Crystal; Space group; System; Functional; Remark; Theoretical band gap [eV]; experiment
monoclinic InSb₅Se₄Te₅; Cm, no. 8; sheet, 1L; HSE06+D3; -; 1.0; -
cubic MnCu₃N; Pm3̄m, no. 221; -; HSE06; -; 0.0; -
Sc₄TiSb₅; -; (001) film, t_film ≈ 14 Å, surface ∥ parent {100}_cubic; HSE06; -; 0.0; -
BeAg2SiSe4; I-4; -; HSE06; -; 2.5; -
(100) orthorhombic LaFeSi₂ surface; Cmcm, no. 63; 10.3-Å-thick slab; HSE06; -; 0.0; -
trigonal ordered Fr₂KI₂.₅Cl₀.₅; P3̄m1, no. 164; -; HSE06; -; 4.6; -
(100) monoclinic Rh₃Sn₄ surface; C2/m, no. 12; 18.8-Å-thick slab; HSE06; -; 0.0; -
PuRu; Pm-3m; (110) surface, 9.4 Å film; PBEsol; doubtful; 0.0; -
Ta2CrCo; P4/mmm; -; PBEsol; -; 0.0; -
orthorhombic ordered K₀.₂Na₀.₈I; Immm, no. 71; -; PBEsol; -; 3.5; -
(010) orthorhombic RuAl₂ surface; Fddd, no. 70; 12.0-Å-thick slab; HSE03; -; 0.0; bulk RuAl2 (Fddd): band gap = 0.3 eV (polycrystal, 95% dense, Arrhenius fit of resistivity above 500 K)
orthorhombic Ga₂B₄AsSb₅; Pmm2, no. 25; -; HSE12s; -; 0.4; -
cubic TiIrCuAl; F4̄3m, no. 216; -; vdW-DF-cx; -; 0.0; -
Ti3Pd4In2; P-3m1; -; HSE06; -; 0.0; -
(110) tetragonal MgSc₂Fe surface; P4/mmm, no. 123; 11.0-Å-thick slab; HSEsol; -; 0.0; -
(010) monoclinic Ca₂CrNbO₆ surface; P2₁/c, no. 14; 5.5-Å-thick slab; HSE06; not the ground state; 3.3; -
B1 CaO; -; -; HSE06; -; 5.3; band gap = 6.9 eV (direct, optical)
AuSn₄; -; (010) film, film thickness ~12 Å; LDA; -; 0.0; -
PtTe; -; (101) film, about 14 Å thick, with S for the outermost Te; BEEF-vdW; doubtful: the gap is so narrow that the bands may be crossed or inverted; 0.1; -
ZrSnTe2S2; -; sheet; HSE06; -; 0.0; -
(101̄0) hexagonal YAgAl surface; P6̄2m, no. 189; 6.2-Å-thick slab; r2SCAN; -; 0.0; -
tetragonal Hf₂IrRhAs₂; P4̄m2, no. 115; -; PBEsol; doubtful: the gap is so narrow that the bands may be crossed or inverted; 0.1; -
(100) orthorhombic V₅Au surface; Cmmm, no. 65; 8.7-Å-thick slab; HISS; -; 0.0; -
tetragonal ZrPdAg; I4mm, no. 107; -; TASK; -; 0.0; -